TlCuF3 in Pm-3m, cubic; DFT-LDA; net moment 0.0 μB/atom
Ca3Mn2N4 in C2/m, spins alternating (010) planes; DFT (PBEsol); net moment 0.0 μB/atom
MnFe3Co2Ni4 in Pmm2, orthorhombic; HSE03; net moment 2.0 μB/atom
TaRuCoGa in F-43m, cubic, (111) plane strained biaxially by -1%; OFR2; net moment 0.3 μB/atom
RuCo4Cu4 in I4/mmm, tetragonal; r2SCAN meta-GGA; net moment 1.0 μB/atom
Fe3Pb in P4mm, tetragonal; DFT (PBEsol) (remark: not the ground state; doubtful: it relaxed to a cell whose proportions differ from the given one's by over 8%); net moment 0.0 μB/atom
LaIrSbO6 in P312; MS1; net moment 0.1 μB/atom
Fe9Al2Zn in P-3m1, trigonal; LDA (VWN); net moment 1.6 μB/atom
CrRh2Pb in I4/mmm, tetragonal, using the CrRh2Sn cell parameters; rSCAN; net moment 0.0 μB/atom
Cr2Ru3Rh3Zn4 in Pmmm, orthorhombic; r2SCAN meta-GGA (remark: doubtful); net moment 0.4 μB/atom
SiMnSe4 in C2/m, monoclinic, +1% biaxial strain parallel to (100), zero out-of-plane strain; optB86b-vdW; net moment 0.5 μB/atom
Mn5Ni6Al in Immm; DFT (PBEsol); net moment 1.8 μB/atom
Fe4IrPdGe2 in P-4m2; mBEEF; net moment 1.3 μB/atom
neptunium trihydride (NpH3) in P-3m1, trigonal, (0001) plane strained biaxially by +1.2%; HSE06 hybrid DFT; net moment 0.0 μB/atom
YbMn2Ge2 in I4/mmm, tetragonal, (001) plane strained biaxially by +1.6%; LDA+SOC (remark: not the ground state; 4f moments left out); net moment 0.9 μB/atom
Fe3Pt4Al in Pmmm, orthorhombic; r2SCAN meta-GGA; net moment 1.3 μB/atom
Ba2NbMoO6 in Fm-3m, cubic, at a pressure of 5 GPa; r2SCAN meta-GGA (remark: not the ground state); net moment 0.3 μB/atom
Hg2CuTi-type Mn2CoGe; PBEsol+SOC (remark: doubtful); net moment 0.7 μB/atom; vs experiment: saturation moment per atom = 0.7475 μB (polycrystal, 5 K, SQUID)
cesium hexafluoroiridate(IV) (Cs2IrF6) in P-3m1, trigonal; DFT-LDA; net moment 0.1 μB/atom
Ca2MnBr6 in R-3, rhombohedral; rev-vdW-DF2; net moment 0.6 μB/atom
Sc2MoS in R-3m, rhombohedral; r2SCAN meta-GGA; net moment 0.4 μB/atom
Cr2Se2ClI in Pmm2, orthorhombic, (001) plane strained biaxially by +1%; HSE06 hybrid DFT; net moment 1.0 μB/atom
TiNbO4 in I-4m2, tetragonal, under +6.75% shear between [100] and [001]; r2SCAN meta-GGA; net moment 0.1 μB/atom
SrRuCoO6 in P-31m, trigonal; DFT-LDA; net moment 0.2 μB/atom